orthorhombic Lu2O2S [Pnma]; DFT (r2SCAN); calculated band gap: 3.21 eV [measured: Lu2O2S (P-3m1): band gap = 4.48 eV (powder, diffuse reflectance)]
tetragonal Ni5Pd3 [P4/mmm]; DFT (r2SCAN); largest atomic moment: 0.93 μB; magnetisation: 0.60 T; size of the spin polarisation at Fermi level: 77 %; lead of parallel spins over the best other order: 26 meV per magnetic atom